Computed values

crystal & space group & case & lab value & theory & result \\
\hline
TaNb$_2$Co$_3$ & P4/mmm, no. 123 & spins alternating (100) planes & - & PBEsol & magnetization M 0.00 μB/atom \\
Si$_4$GeCSn$_2$ & Cm, no. 8 & -0.75% biaxial strain in the (001) plane & - & r²SCAN & longest C–X distance (X = first-shell neighbor) 1.957 Å; out-of-plane strain normal to (001) 0.545 % \\
CrFeCoSi & F$\bar{4}$3m, no. 216 & at 5 GPa & - & MACE-MPA-0 (machine-learned potential) & volume 10.7 Å³/atom \\
Ba$_2$TiSnO$_6$ & Pmm2, no. 25 & +0.75% biaxial strain in the (001) plane & - & PBE & computed lowest direct bandgap 2.165 eV \\
rock-salt tin(II) sulfide & - & - & volume = 24.39 Å³/atom (diffraction) & PBEsol & volume 23.6 Å³/atom \\
CdCoC$_2$O$_6$ & R$\bar{3}$, no. 148 & - & - & PBE+U & maximum local spin moment 2.750 Bohr magnetons \\
Pt3PdSi4 & Pm & -2% uniaxial strain along [100] & - & PBE & D(E) averaged from about 0.2 eV below to about 0.2 eV above E$_F$ 0.243 states/eV per atom; strain energy 3.829 meV per atom; uniaxial stress (tension positive) -3.986 GPa \\
iron(III) vanadate (FeVO$_4$) & Immm, no. 71 & - & FeVO4 (P-1): formation enthalpy = -277.72 kcal/mol (298 K) & vdW-DF-C09 & ΔE$_f$ -2.13 eV per atom \\
Ni3AsO4F3 & R3 & - & - & PBE+U & a 12.19 Å; cell length c 3.832 Å \\
VFe$_2$Hf & Fm$\bar{3}$m, no. 225 & - & - & TPSS & magnetization M 0.26 μB/atom \\
W$_3$Mo$_2$CrN$_6$ & C2/m, no. 12 & - & - & MACE-MPA-0 (machine-learned potential) & bulk elastic modulus 404 GPa \\
Ti$_6$GaSn & P$\bar{6}$m2, no. 187 & - & - & SevenNet-l3i5 (machine-learned potential) & arithmetic mean of the Voigt and Reuss shear moduli 20.37 GPa; E$_{VRH}$ 57.82 GPa; elastic stiffness constant C$_{11}$ 135.7 GPa; elastic stiffness constant C$_{12}$ 109.6 GPa; elastic stiffness constant C$_{13}$ 105.9 GPa; elastic stiffness constant C$_{33}$ 166.2 GPa \\